Calculations on a (111) slab of L12 AlCu3 (thickness t = 4.3 Å) with GGA-PBE yield an average nearest-neighbor distance of 2.609 Å, a z_max − z_min of the slab's atomic positions of 2.224 Å and a shortest interatomic distance d_min of 2.607 Å.

Calculations on a 2D sheet of MoO6W (space group Amm2) (3 layers thick) with r2SCAN+rVV10 (remark: doubtful) yield a workfunction of 9.0 eV.

With PBE+D3(BJ), we obtain for Li2Mg (space group Cmcm) a density of electronic states g(E) within roughly 0.4 eV on either side of the Fermi level of 0.483 states/eV per atom.

Calculations on Zr6CN3 (space group R3) with GGA-PBEsol yield a density of electronic states g(E) within roughly 0.4 eV on either side of the Fermi level of 0.541 states/eV per atom.

Calculations on Nd substituting for Ce in ceria (CeO2) (space group Fm-3m) (1 in 8) with WC yield a calculated largest Eg near the Fermi energy of 0.568 eV and a calculated energy gap between occupied and unoccupied states of 0.000 eV. In experiments on undoped CeO2 (Fm-3m), the band gap is 3.2 eV (bulk).

Calculations on AlInGa6N8 (space group P1) with r²SCAN yield an excess enthalpy over a mechanical mixture of Cm InGa3N4 and Cm AlGa3N4 of 1.391 meV/atom.

Calculations on AlGa2N4Sc (space group P2/m) with GGA-PBEsol yield a compression modulus of 230 GPa.

Calculations on the (111) surface of L12 PtNi3 (space group Pm-3m) (6.3 Å film) with GGA-PBE yield a largest local magnetic moment (spin contribution) of 0.856 μB.

Calculations on the (001) surface of IrO2 (space group P42/mnm) (7.9 Å film) with GGA-PBEsol yield a density of electronic states g(E) within roughly 0.2 eV on either side of the Fermi level of 0.836 states/eV per atom.

Calculations on the point defect Ge_{As} (site 2 of 2) in As4Li7V (space group C2/c) (site fraction 1/8) with GGA-PBEsol yield an a-axis length of 13.32 Å, a cell parameter along the b axis of 6.016 Å, a unit-cell edge length c of 11.99 Å, an average bond length at the dopant site (8 nearest neighbors) of 2.644 Å and a relative change in volume per atom of 0.845 %.

With r²SCAN, we obtain for a (11-20) slab of GaLiS2 (space group R3m) (thickness t = 9.0 Å) a VBM depth below vacuum of 6.2 eV.

With MACE-MPA-0 (machine-learned potential), we obtain for Ge substituting for P in chalcopyrite NaPN2 (space group I-42d) (1 in 8) a ΔE_sub of 1.5 eV.

With rVV10, we obtain for AsBiS6Sb2 (space group Cm) a formation enthalpy of -0.3 eV/atom.

Calculations on rock-salt HfN (space group Fm-3m) with GGA-PBEsol yield a density of electronic states g(E) within roughly 0.4 eV on either side of the Fermi level of 0.305 states/eV per atom.

With CHGNet 0.3.0 (machine-learned potential), we obtain for the (11-20) surface of CuFe (space group R-3m) (7.4 Å film) a surface formation energy of 1.4 J/m2.

With PBE+D3(BJ), we obtain for the point defect O_{Cl} in ClNZr (space group R-3m) (site fraction 1/8) (remark: doubtful) a net spin magnetization integrated over the cell of 0.158 μB and a largest local magnetic moment (spin contribution) of 0.028 μB.

Calculations on lanarkite-type MoO5Pb2 with HSE06@PBE yield a calculated VBM–CBM gap of 4.2 eV. Measurements on MoO5Pb2 (C2/m) find a band gap of 4.25 eV (single crystal, optical absorption edge).

Calculations on a (100) slab of Ge2HfPt (space group Pmn21) (thickness t = 3.9 Å) with GGA-PBE yield an average nearest-neighbor distance of 2.557 Å, a z_max − z_min of the slab's atomic positions of 2.212 Å and a shortest interatomic distance d_min of 2.486 Å.

Calculations on As2BaNi2 (space group C2/m) with MACE-MPA-0 (machine-learned potential) yield a cell volume per atom of 20 Å3/atom.

Calculations on a (100) slab of O4SiSn (space group P21) (thickness t = 9.3 Å) with GGA-PBE yield a surface formation energy of 0.4 J/m2.

With GGA-PBEsol, we obtain for AlB2BaO7Sc (space group R3) an electron effective mass m* of 0.57 m_e.

Calculations on a (11-20) slab of PtSeTe (space group P3m1) (thickness t = 9.8 Å) with GGA-PBEsol yield a workfunction of 4.8 eV.

With GGA-PBEsol, we obtain for the (10-10) surface of CdMnTe2 (space group P-3m1) (3.7 Å film) (remark: not the ground state) a total magnetic moment per atom of 1.2 Bohr magnetons per atom.

With PBE+D3(BJ), we obtain for Ag6AsPS8 (space group Pm) (remark: doubtful: it includes the strain energy of another functional's geometry) an excess enthalpy over a mechanical mixture of Pmn21 Ag3PS4 and Pmn21 Ag3AsS4 of 1.085 meV/atom.

Calculations on a sheet of PbGeSi6C6Sn2 (space group Pm) (1 layer) with rVV10 (remark: doubtful) yield a workfunction of 3.9 eV.

Calculations on a (010) slab of CN2NbTa2 (space group Amm2) (thickness t = 18.2 Å) with BLYP yield a density of electronic states g(E) within roughly 0.2 eV on either side of the Fermi level of 0.376 states/eV per atom.

With GGA-PBEsol, we obtain for Ag2As2S3TeSe2 (space group Cm) a ρ of 5.420 g/cm3, an average nearest-neighbor distance of 2.379 Å, an a-axis length of 11.16 Å, a cell parameter along the b axis of 7.246 Å, a unit-cell edge length c of 6.568 Å and an angle β between the conventional lattice vectors a and c of 120.4 deg.

Calculations on a (100) slab of AlAs2In2Sb (space group Imm2) (thickness t = 8.7 Å) with RPBE yield a calculated direct band gap of 0.966 eV.

Calculations on a neutral Sb-on-As antisite (site 2 of 4) in In4As3Sb (space group Cm) (32-atom cell, from the pure elements) with GGA-PBEsol yield a formation energy E_f of 0.4 eV.

With PBE+D3(BJ), we obtain for the (101) surface of CuO (space group P42/mmc) (10.1 Å film) (remark: doubtful: it includes the strain energy of another functional's geometry) a surface formation energy of 1.0 J/m2.

Calculations on Ge2O6Sn (space group C2) with DFT-LDA yield a cell volume per atom of 14 Å3/atom.

Calculations on CoCuSi2 (space group Pmc21) with GGA-PBEsol yield an a-axis length of 3.375 Å, a cell parameter along the b axis of 5.647 Å, a unit-cell edge length c of 5.144 Å, a ρ of 6.051 g/cm3, an average nearest-neighbor distance of 2.283 Å and a shortest interatomic distance d_min of 2.247 Å.